When Ag2TeI4 [I4/m] (-0.8% biaxial strain in the (100) plane) is calculated with HSE06 hybrid DFT, the lattice constant c is 7.805 Å, the density is 5.161 g/cm³, the mean distance to the nearest neighbour is 2.889 Å, the shortest distance from Ag to its first shell of neighbours is 2.875 Å, the longest distance from Ag to its first shell of neighbours is 2.877 Å and the strain normal to the (100) plane is -0.034 %.
We ran r2SCAN meta-GGA on Nb₂MoO₈ [Cmm2] (remark: doubtful: two programs disagree under PBEsol) and found that its lattice constant c is 3.964 Å.
We ran HSE06 hybrid DFT on Mg2CuAlSe4 [I-42m] (-3% biaxial strain in the (100) plane) and found that its lattice constant c is 11.14 Å, its density is 4.007 g/cm³, its mean distance to the nearest neighbour is 2.439 Å, its shortest distance from Se to its first shell of neighbours is 2.390 Å, its longest distance from Se to its first shell of neighbours is 2.544 Å and its strain normal to the (100) plane is 3.779 %.
When Ga₂NP [R3m] (uniaxial strain ε = -2% along [11̄00]) is calculated with DFT (PBEsol), the lattice constant c is 17.54 Å, the density is 4.970 g/cm³, the mean distance to the nearest neighbour is 2.054 Å, the shortest distance from P to its first shell of neighbours is 2.247 Å, the longest distance from P to its first shell of neighbours is 2.346 Å and the mean transverse strain is 0.555 %.
We ran r2SCAN meta-GGA on ZrNiCuSi2 [I-4m2] (-1.2% uniaxial strain along [100]) and found that its lattice constant c is 9.952 Å, its density is 6.493 g/cm³, its mean distance to the nearest neighbour is 2.404 Å, its shortest distance from Si to its first shell of neighbours is 2.285 Å, its longest distance from Si to its first shell of neighbours is 2.311 Å and its mean transverse strain is 0.350 %.
When Ga₃In₂Bi₅ [I4̄m2] (+2.4% equibiaxial strain in (100)) is calculated with r2SCAN meta-GGA, the lattice constant c is 33.40 Å, the density is 6.910 g/cm³, the mean distance to the nearest neighbour is 2.819 Å, the shortest distance from Ga to its first shell of neighbours is 2.784 Å, the longest distance from Ga to its first shell of neighbours is 2.821 Å and the strain normal to the (100) plane is -1.748 %.
When K₃AuC₄N₄ [R3c] is calculated with r2SCAN meta-GGA (remark: doubtful: two programs disagree under PBEsol), the lattice constant c is 17.06 Å.
We ran HSE06 hybrid DFT on Cd₂HfSnO₆ [R3] (remark: doubtful: two programs disagree under PBEsol) and found that its lattice constant c is 14.25 Å.
We ran DFT (PBEsol) on GdCuOSe [P4/nmm] (uniaxial strain ε = +0.75% along [100]) and found that its lattice constant c is 8.537 Å, its density is 8.122 g/cm³, its mean distance to the nearest neighbour is 2.364 Å, its shortest distance from Se to its first shell of neighbours is 2.475 Å, its longest distance from Se to its first shell of neighbours is 2.479 Å and its mean transverse strain is -0.230 %. In the lab, unstrained GdCuOSe (P4/nmm) shows a = 3.919, c = 8.723 Å (powder X-ray diffraction).
We ran r2SCAN meta-GGA on rhombohedral BaTiO3 [R3m] (+2.25% uniaxial strain along [11-20]) and found that its lattice constant c is 6.986 Å, its density is 5.870 g/cm³, its mean distance to the nearest neighbour is 2.055 Å, its shortest distance from O to its first shell of neighbours is 1.848 Å, its longest distance from O to its first shell of neighbours is 2.253 Å and its mean transverse strain is -0.452 %. When unstrained BaTiO3 (R3m) is measured, a = 5.655, c = 6.955 Å (diffraction). When unstrained BaTiO3 (perovskite, P4mm) is measured, the density is 6.02 g/cm³.
When HgP2 [C2/m] is calculated with DFT (PBEsol) (remark: doubtful), the lattice constant c is 7.813 Å.
We ran r2SCAN meta-GGA on beta-PbO₂ [P4₂/mnm] (uniaxial strain ε = +0.75% along [100]) and found that its lattice constant c is 3.400 Å, its density is 9.373 g/cm³, its mean distance to the nearest neighbour is 2.170 Å, its shortest distance from O to its first shell of neighbours is 2.170 Å, its longest distance from O to its first shell of neighbours is 2.178 Å and its mean transverse strain is -0.296 %. Experimentally, unstrained PbO2 (P42/mnm) has a density of 9.4 g/cm³ (298 K). Experimentally, unstrained PbO2 (plattnerite, P42/mnm) has a = 4.931, c = 3.367 Å.
When white tin (Sn) (-1.2% equibiaxial strain in (100)) is calculated with r2SCAN meta-GGA, the lattice constant c is 3.157 Å, the density is 7.237 g/cm³, the mean distance to the nearest neighbour is 3.043 Å, the shortest distance from Sn to its first shell of neighbours is 3.043 Å, the longest distance from Sn to its first shell of neighbours is 3.157 Å and the strain normal to the (100) plane is 1.234 %. As measured, unstrained Sn (A5, I41/amd) has a density of 7.3 g/cm³ (298 K). As measured, unstrained Sn (tetragonal, I41/amd) has a = 5.82, c = 3.18 Å (293 K).
When Ba₂Zn₂AsSbF₂ [P4mm] (uniaxial strain ε = -1.5% along [100]) is calculated with r2SCAN meta-GGA, the lattice constant c is 9.787 Å, the density is 5.863 g/cm³, the mean distance to the nearest neighbour is 2.631 Å, the shortest distance from F to its first shell of neighbours is 2.624 Å, the longest distance from F to its first shell of neighbours is 2.658 Å and the mean transverse strain is 0.423 %.
When NaAgPtF6 [P312] is calculated with HSE06 hybrid DFT (remark: doubtful: two programs disagree under PBEsol), the lattice constant c is 4.736 Å.
When In₄BiSb₂Se [I4̄2m] (+2% equibiaxial strain in (100)) is calculated with r2SCAN meta-GGA, the lattice constant c is 13.43 Å, the density is 5.651 g/cm³, the mean distance to the nearest neighbour is 2.836 Å, the shortest distance from Se to its first shell of neighbours is 2.802 Å, the longest distance from Se to its first shell of neighbours is 2.802 Å and the strain normal to the (100) plane is -2.581 %.
We ran HSE06 hybrid DFT on cristobalite-type AlPO₄ [I4̄] (uniaxial strain ε = +0.75% along [100]) and found that its lattice constant c is 7.389 Å, its density is 2.094 g/cm³, its mean distance to the nearest neighbour is 1.554 Å, its shortest distance from P to its first shell of neighbours is 1.518 Å and its mean transverse strain is 0.065 %. In experiments on unstrained AlPO4 (phase not stated), the density is 2618 kg/m³ (single crystal).
When LiScPb2O6 [R3] (+1.6% uniaxial strain along [11-20]) is calculated with r2SCAN meta-GGA, the lattice constant c is 14.52 Å, the density is 7.391 g/cm³, the mean distance to the nearest neighbour is 2.091 Å, the shortest distance from Li to its first shell of neighbours is 2.088 Å, the longest distance from Li to its first shell of neighbours is 2.386 Å and the mean transverse strain is -0.474 %.
When Ti₈Mo₂NiPt [I4/mmm] (+0.75% equibiaxial strain in (100)) is calculated with DFT (PBEsol), the lattice constant c is 18.96 Å, the density is 7.462 g/cm³, the mean distance to the nearest neighbour is 2.658 Å, the shortest distance from Ti to its first shell of neighbours is 2.654 Å, the longest distance from Ti to its first shell of neighbours is 3.239 Å and the strain normal to the (100) plane is -0.850 %.
When Sn2Ge3C [P3m1] (+1.2% biaxial strain in the (10-10) plane) is calculated with r2SCAN meta-GGA, the lattice constant c is 10.01 Å, the density is 5.666 g/cm³, the mean distance to the nearest neighbour is 2.307 Å, the shortest distance from Ge to its first shell of neighbours is 2.008 Å, the longest distance from Ge to its first shell of neighbours is 2.563 Å and the strain normal to the (10-10) plane is -0.737 %.
When Al₂AsSb [P3m1] (-2.4% equibiaxial strain in (101̄0)) is calculated with DFT (PBEsol), the lattice constant c is 6.723 Å, the density is 4.128 g/cm³, the mean distance to the nearest neighbour is 2.489 Å, the shortest distance from Sb to its first shell of neighbours is 2.588 Å, the longest distance from Sb to its first shell of neighbours is 2.627 Å and the strain normal to the (10-10) plane is 1.726 %.
When AsOCl [P4/nmm] is calculated with HSE06+D3 (remark: doubtful: two programs disagree under rev-vdW-DF2), the lattice constant c is 7.871 Å.
We ran HSE06 hybrid DFT on Na₂PbCl₆ [P3̄m1] (remark: doubtful: two programs disagree under PBEsol) and found that its lattice constant c is 6.810 Å.
We ran HSE06 hybrid DFT on Zn5Se4Te [I-4m2] (+1% biaxial strain in the (100) plane) and found that its lattice constant c is 29.17 Å, its density is 5.201 g/cm³, its mean distance to the nearest neighbour is 2.502 Å, its shortest distance from Te to its first shell of neighbours is 2.623 Å, its longest distance from Te to its first shell of neighbours is 2.630 Å and its strain normal to the (100) plane is -0.684 %.